Simulation summary

r²SCAN0 predicts that zinc-blende boron phosphide has a Debye temperature of 1124 K. Measurements on it find a Debye temperature of 985 K.

DFT (PBEsol) gives zircon erbium orthovanadate a lattice constant a of 7.049 Å and a lattice constant c of 6.194 Å. Measurements on ErVO4 (I41/amd) find a = 7.1, c = 6.279 Å (zircon).

DFT (PBEsol) gives hexagonal Mn5Si3 a spin moment of Mn of 1.75 μB. In the lab, it shows an ordered moment of 2.3 μB (for Mn, the largest of the sites' moments).

DFT (r2SCAN) gives Mn2SiO4 in Pnma a volume of 11.5 Å³ per atom. In the lab, Mn2SiO4 (Pnma) shows a volume of 11.62 Å³/atom (diffraction).

B3LYP predicts that cotunnite-type lead(II) bromide in Pnma (using the r2SCAN-rVV10 relaxed structure) has a computed band gap of 4.43 eV. In the lab, it shows an optical gap of 3.97 eV (8 K, polarized reflectance).

LC-ωPBE gives corundum-type Mg4Ta2O9 (using the r²SCAN-relaxed structure) a computed least direct gap of 11.60 eV.

DFT (PBEsol) gives orthorhombic indium(I) iodide in Cmcm a static permittivity of 40.7. Experimentally, InI (Cmcm) has a static permittivity of 26 (orthorhombic, 298 K).

r²SCAN+D4 gives orthorhombic Cs1 Gd1 Hg1 Se3 in Cmcm a lattice constant a of 4.287 Å, a lattice constant b of 15.961 Å and a lattice constant c of 11.135 Å. Experiment gives it a = 4.276, b = 15.877, c = 11.114 Å (153 K, diffraction, on the paper's own axes).